Formula  Space group  System  Method  Remark  Result  measured
Ca₂Sn₂AsP  P4mm  -  r2SCAN+D3(BJ)  -  density of states within about 0.4 eV of the Fermi level 0.218 states/eV per atom  -
SrAgBiS₃  P2₁/m  -  DFT-LDA  -  mean electron effective mass 0.31 electron masses  -
SnPtSSe₃  Cm  -  rev-vdW-DF2  -  mean electron effective mass 0.41 electron masses  -
HfNbS2Te2  P3m1  -  rVV10  -  formation energy -0.95 eV per atom  -
V6GaIr  Pm-3  1 + 1 superlattice  MACE-MPA-0 (machine-learned potential)  -  elastic Debye temperature 420.3 K  -
yttrium chromate(V) (YCrO₄)  I4₁/amd  -  SevenNet-l3i5 (machine-learned potential)  -  volume 13.7 Å³ per atom  volume = 13.17 Å³/atom (diffraction)
BiSbNb2O8  Cm  2 + 2 superlattice  M06  -  onset of strong absorption (10 per μm) 5.002 eV; reflectance at 589 nm 15.62 %; refractive index at 589 nm 2.307; extinction coefficient at 589 nm 0.000; refractive index at 193 nm 2.832; extinction coefficient at 193 nm 1.250  -
La₄PTeSe₂  P2/m  -  MACE-MPA-0 (machine-learned potential)  -  volume 29.6 Å³ per atom  -
K₂InCuCl₆  Fm3̄m  -  r²SCAN  doubtful: the gap is so narrow that the bands may be crossed or inverted  computed band gap 0.11 eV  -
RaN₂  C2/c  -  GGA-PBEsol  -  volume 19.4 Å³ per atom  -
Nb4Te4SeS  Cm  1 + 1 superlattice  GGA-PBEsol  -  volume 21.7 Å³ per atom  -
Hf₂Sn₂S₇Te  Cm  -  r2SCAN+D3(BJ)  -  formation energy -1.08 eV per atom  -